{"compound": "LaScSe2", "space_group": "R3m", "method": "hybrid DFT (HSE06)", "ΔEf [eV/atom]": -1.96}
{"compound": "2H-gallium monoarsenide", "method": "SCAN0", "computed VBM–CBM gap [eV]": 2.08, "observed": "GaAs (phase not stated): band gap 1.4 eV (direct, absorption edge)"}
{"compound": "Ag7Cu", "space_group": "Fm-3m", "system": "at the lattice parameters of Pt7Cu", "method": "DFT (PBEsol)", "electronic density of states near the Fermi level (within about 0.2 eV) [states/eV per atom]": 0.271}
{"compound": "Ti3AlC", "space_group": "Pm-3m", "system": "+2.25% axial strain along [110] at fixed cross-section", "method": "DFT (PBEsol)", "electronic density of states near the Fermi level (within about 0.2 eV) [states/eV per atom]": 0.616, "total energy per atom referenced to zero strain [meV/atom]": 6.385, "uniaxial stress (tension positive) [GPa]": 6.220}
{"compound": "L12 TiPd3", "system": "biaxially strained by -1.5% in the (111) plane", "method": "hybrid DFT (HSE06)", "remark": "doubtful: the average over energy may be far from the value at the Fermi level itself, and can even change the other way", "electronic density of states near the Fermi level (within about 0.2 eV) [states/eV per atom]": 0.288}
{"compound": "Ba2MgB2O6", "space_group": "R-3m", "method": "AM05", "volume per atom [Å³ per atom]": 12.4, "observed": "volume 12.38 Å³/atom (diffraction)"}
{"compound": "CdSiBr6", "space_group": "R-3", "method": "hybrid DFT (HSE06)", "computed VBM–CBM gap [eV]": 2.18}
{"compound": "α′-Ag3In", "system": "+1% axial strain along [111] at fixed cross-section", "method": "PET-OMAD-S (machine-learned potential)", "remark": "without LO-TO splitting", "highest optical phonon frequency at Γ [1/cm]": 155}
{"compound": "InGa5BAs7", "space_group": "R3m", "system": "+1.5% axial strain in the [0001] direction", "method": "DFT (r2SCAN)", "lowest q = 0 optical phonon frequency ν_opt (minus sign if imaginary) [1/cm]": 34.66}
{"compound": "BaSrTiTe2Se2", "space_group": "P21", "method": "hybrid DFT (HSE06)", "computed VBM–CBM gap [eV]": 2.39}
{"compound": "Li2BaZrO4", "space_group": "I-42m", "method": "hybrid DFT (HSE06)", "remark": "without LO-TO splitting", "highest optical phonon frequency at Γ [1/cm]": 688}
{"compound": "BaSrPb2O6", "space_group": "I-42m", "method": "r2SCAN50", "volume per atom [Å³ per atom]": 14.4}
{"compound": "α-cristobalite silicon(IV) oxide", "space_group": "P41212", "method": "DFT (PBEsol)", "compression modulus [GPa]": 14, "observed": "bulk modulus 11.5 GPa (single crystal, X-ray diffraction under pressure)"}
{"compound": "MoTi3Si4", "space_group": "Pmm2", "method": "DFT (r2SCAN)", "crystal density [g/cm^3]": 4.960, "mean nearest-neighbour distance [Å]": 2.614, "lattice constant a [Å]": 3.008, "lattice parameter b [Å]": 8.140, "length of lattice vector c [Å]": 4.811, "average nearest-neighbor distance at the 12-coordinate Mo site [Å]": 2.748}
{"compound": "MoTa2W3", "space_group": "P2/m", "method": "DFT (PBEsol)", "speed of sound (longitudinal, polycrystalline) [km/s]": 5.012, "shear sound speed (polycrystalline) [km/s]": 2.608, "θD^el [K]": 343.7}
{"compound": "Ga3NPSb", "space_group": "P3m1", "system": "at 8 gigapascals", "method": "DFT (r2SCAN)", "remark": "doubtful", "electronic density of states near the Fermi level (within about 0.2 eV) [states/eV per atom]": 0.178}
{"compound": "TaNbWMo", "space_group": "I4/mmm", "system": "-1.5% biaxial strain in the (001) plane", "method": "hybrid DFT (HSE06)", "computed VBM–CBM gap [eV]": 0.00}
{"compound": "Ba2MgSe2Cl2", "space_group": "I4/mmm", "system": "on the lattice of Ba2MgS2Cl2", "method": "GW (G0W0 from HSE06)", "computed VBM–CBM gap [eV]": 3.29}
{"compound": "CaLaZn4", "space_group": "Imm2", "method": "DFT (PBEsol)", "ΔEf [eV/atom]": -0.31}
{"compound": "L12 Ni3Ge", "system": "biaxially strained by -1.5% in the (111) plane", "method": "hybrid DFT (HSE06)", "lowest q = 0 optical phonon frequency ν_opt (minus sign if imaginary) [1/cm]": 155.3}
{"compound": "Ta2CuAl", "space_group": "I4/mmm", "method": "hybrid DFT (HSE06)", "computed VBM–CBM gap [eV]": 0.00}
{"compound": "Ba2MgS2Br2", "space_group": "I4/mmm", "system": "-1% biaxial strain in the (100) plane", "method": "HSE06+BSE", "binding energy of the lowest zero-momentum exciton [eV]": 0.493, "refractive index at 589 nm including excitonic effects": 2.186}
{"compound": "AlBr2I", "space_group": "P-1", "system": "at 6 gigapascals", "method": "DFT (LDA)", "volume per atom [Å³ per atom]": 25.0}
{"compound": "Sr9Te2Se", "space_group": "C2/m", "method": "hybrid DFT (HSE06)", "ΔEf [eV/atom]": -0.92}